Simulation summary

## MoTe₂, two-dimensional (2D) nanosheet, strained -0.5% along both in-plane axes
HSE06 results
computed electronic band gap: 1.71 eV

## PtNiSi₂ (space group Pmc2₁, no. 26), P = 10 GPa
optB86b-vdW results
computed electronic band gap: 0.00 eV

## Ag2S (space group Cmcm), +2.4% biaxial strain in the (100) plane, other dimensions held
PBE0 results
computed electronic band gap: 2.53 eV
experiment: unstrained Ag2S (monoclinic, P21/c): band gap = 1.0 eV

## RbPb2I5 (space group I4/mcm), at 4 GPa
PBE0@PBE results
computed electronic band gap: 3.00 eV

## MgPb (space group P6̄m2, no. 187)
PBEsol results
computed electronic band gap: 0.00 eV

## Ta3VO10 (space group Pm), -0.75% biaxial strain in the (100) plane
PBEsol results
computed electronic band gap: 1.58 eV

## HfTa (space group Cm)
PBEsol results
computed electronic band gap: 0.00 eV

## V₃GeSe₈, two-dimensional (2D) nanosheet, strained +2.4% along both in-plane axes
LDA results
computed electronic band gap: 0.00 eV

## PbSiN₂ (space group P3m1, no. 156), (0001)-plane biaxial strain: -0.5%
HSE06@PBE results
computed electronic band gap: 1.37 eV

## Ga2TeSe, sheet
r2SCAN results
computed electronic band gap: 1.77 eV

## Sc6InN7 (space group R-3m), +4.5% biaxial strain in the (0001) plane, other dimensions held
PBE results
computed electronic band gap: 0.27 eV

## IrCoAl₂ (space group P4/mmm, no. 123), uniaxial strain ε = -2% along [110]
PBE results
computed electronic band gap: 0.00 eV

## cubic BaSnO3 (space group Pm-3m), on the lattice of PbSnO3
PBE0@PBE results
computed electronic band gap: 3.24 eV
experiment: unstrained BaSnO3 (perovskite, Pm-3m): band gap = 3.1 eV

## SnO₂ (space group C222₁, no. 20)
r2SCAN results
computed electronic band gap: 2.72 eV
experiment: SnO2 (rutile, P42/mnm): band gap = 3.7 eV (0 K)

## ordered Hf₀.₅Ti₀.₅N (space group P3m1, no. 156)
PBE results
computed electronic band gap: 0.00 eV

## MgInS2I (space group P2/m)
HSE06@PBE results
computed electronic band gap: 1.78 eV

## WS₂ (space group P6₃/mmc, no. 194)
GW (G₀W₀@LDA) results
computed electronic band gap: 1.35 eV
experiment: band gap = 1.35 eV (2H)

## YScGa2O6 (space group R3), on the lattice of YScAl2O6
PBEsol results
computed electronic band gap: 3.79 eV

## HfPt₂Se₆ (space group P3̄m1, no. 164)
LDA (VWN) results
computed electronic band gap: 0.00 eV

## NbIrSi2 (space group P21/m), at 6 GPa
PBE results
computed electronic band gap: 0.00 eV

## NbRe₅ (space group Cmmm, no. 65)
LDA results
computed electronic band gap: 0.00 eV

## ordered SnS₁.₅Se₀.₅ (space group P3m1, no. 156)
PBE0@PBE results
computed electronic band gap: 1.98 eV

## CdHg5S6 (space group Pm)
AM05 results
computed electronic band gap: 0.00 eV

## LiAlS₂ (space group P3m1, no. 156), (0001)-plane biaxial strain: -1.5%
GW (G₀W₀@PBE) results
computed electronic band gap: 3.39 eV

## Cs₂CuInI₆ (space group Fm3̄m, no. 225), P = 1 GPa
HSE06 results
computed electronic band gap: 0.00 eV

## SnSi₂O₆ (space group C222, no. 21)
HSE06@PBE results
computed electronic band gap: 5.21 eV

## LiGaSSe, two-dimensional (2D) nanosheet, keeping the InGaSSe lattice
LDA results
remark: doubtful: the gap is so narrow that the bands may be crossed or inverted
computed electronic band gap: 0.11 eV

## AlTiO3 (space group P3m1), at 4.5 GPa
HSE06 results
computed electronic band gap: 0.00 eV

## Li₂NbBiO₆ (space group R3, no. 146), (0001)-plane biaxial strain: -1%
PBEsol results
computed electronic band gap: 1.57 eV

## zincblende CdTe (space group F4̄3m, no. 216), under +4.5% shear between [110] and [001]
GW (G₀W₀@PBE) results
computed electronic band gap: 1.31 eV
experiment: unstrained CdTe (zinc blende, F-43m): band gap = 1.5 eV

## W3MoS8 (space group P-6m2), +3% biaxial strain in the (0001) plane
PBE results
computed electronic band gap: 0.39 eV
experiment: Mo0.25W0.75S2 (alloy, P63/mmc): band gap = 2.27 eV (1 layer, 300 K, scanning tunnelling spectroscopy)

## BaTiO₃ (space group Amm2, no. 38), (001)-plane biaxial strain: +3%
GW (G₀W₀@PBE) results
computed electronic band gap: 3.63 eV
experiment: unstrained BaTiO3 (P4mm): band gap = 3.2 eV